1. Rb2MnPbS4 (space group I-42m): r2SCAN+rVV10 (remark: not the ground state) magnetic moment per atom 0.00 Bohr magnetons per atom
2. NaMoTl2F6 (space group Fm-3m), (111) in-plane biaxial strain of +2%, no out-of-plane cell relaxation: HSE06 magnetic moment per atom 0.30 Bohr magnetons per atom
3. Mn3Co4Ge (space group I4/mmm), -0.8% (100) biaxial strain: HSE06 magnetic moment per atom 2.19 Bohr magnetons per atom
4. Ta2Ti3C2N3 (space group P3m1): r2SCAN+SOC magnetic moment per atom 0.22 Bohr magnetons per atom
5. VCo3Al2 (space group P4/mmm): TASK magnetic moment per atom 0.38 Bohr magnetons per atom
6. NiAu (space group P4/nmm): PBEsol magnetic moment per atom 0.25 Bohr magnetons per atom
7. FeSn2 (space group I4/mcm): r2SCAN (remark: not the ground state) magnetic moment per atom 0.69 Bohr magnetons per atom
8. NiPt2Zn (space group P4/mmm), fixed NiCu2Zn cell: PBEsol magnetic moment per atom 0.00 Bohr magnetons per atom
9. BaSrCaFeO5 (space group Imm2), P = 8 GPa: HSE06 (remark: doubtful: the cell isn't fully relaxed) magnetic moment per atom 0.31 Bohr magnetons per atom
10. Ta2CrRu (space group Fm-3m), fixed Ta2WRu cell: LDA magnetic moment per atom 0.00 Bohr magnetons per atom
11. Co3Ni (space group Pm-3m), P = 1.5 GPa: r2SCAN magnetic moment per atom 1.56 Bohr magnetons per atom
12. Fe2AlB2 MAB phase: r2SCAN+SOC magnetic moment per atom 0.60 Bohr magnetons per atom; vs observed: net moment 0.48 μB/atom (at 2 K, by magnetometry, on a single crystal)